First-principles data

- orthorhombic Ga2HfNi (space group No. 63): PBEsol (remark: without LO-TO splitting) top zone-centre optical mode 268 cm^-1
- anti-NiAs-type niobium mononitride: HSE06 volume 10.4 Å³/atom; vs expt.: volume = 10.55 Å³/atom (diffraction)